| Compound | Space group | Case | Method | Remark | Result | measured |
|---|---|---|---|---|---|---|
| FeCo3PdNi3 | P-4m2, no. 115 | under uniaxial strain of -1.2% in the [001] direction | LDA | - | magnetic moment 1.20 μ_B/atom | - |
| WC-type WN | - | - | LDA | - | V/N 9.9 A^3/atom | volume = 10.23 Å³/atom (diffraction) |
| CoAuSi2 | Pmn21, no. 31 | under uniaxial strain of -3.6% in the [100] direction, other dimensions fixed | SevenNet-0 (machine-learned potential) | doubtful: it relaxed to a cell whose proportions differ from the given one's by over 8% | energy relative to the unstrained structure 8.435 meV atom⁻¹; tension-positive uniaxial stress -5.715 GPa | - |
| ordered Ga1.5Al0.5O3 | R3, no. 146 | - | HSE06@PBE | - | theoretical bandgap energy 5.08 eV | Ga1.5Al0.5O3 (alloy, monoclinic beta, C2/m): band gap = 5.15 eV (film, XPS energy loss onset) |
| Li2PbTa2O7 | I4/mmm, no. 139 | - | MACE-MPA-0 (machine-learned potential) | - | arithmetic mean of the Voigt and Reuss shear moduli 69.26 GPa; VRH-averaged elastic modulus E 172.8 GPa; elastic constant C11 282.4 GPa; elastic constant C12 104.2 GPa; elastic constant C13 72.43 GPa; elastic constant C33 105.6 GPa | - |
| α-NiS | P63/mmc | +2.4% biaxial strain in the (11-20) plane | PET-OMat-S (machine-learned potential) | - | energy relative to the unstrained structure 5.818 meV atom⁻¹; mean biaxial stress (tension positive) 3.142 GPa | - |
| LiVF3 | R-3, no. 148 | biaxially strained by -4.5% in the (0001) plane, cell otherwise fixed | PBEsol | - | magnetic moment 0.00 μ_B/atom | - |
| InSbSeTe2 | - | 2D form | PBE+D3(BJ) | doubtful | electron affinity (EA) 4.40 eV | - |
| Al | - | - | r2SCAN | - | density of states at the Fermi energy 0.361 states/eV per atom; average Fermi velocity 15.05 10⁵ m/s | - |
| Ni5AuSn2 | Amm2 | -3% uniaxial strain along [010] | PBEsol | doubtful | maximum first-shell Ni–neighbour separation r_max 2.761 Å | - |
| La2MnAlO6 | P4/mmm, no. 123 | - | SCAN | - | near-Fermi-level density of states (DOS, window half-width ≈ 0.2 eV) 0.083 states/eV per atom; maximum local spin moment 3.649 μ_B | - |
| CoCuAl2 | P4/mmm | at 4 GPa | WC | - | magnetic moment 0.10 μ_B/atom | - |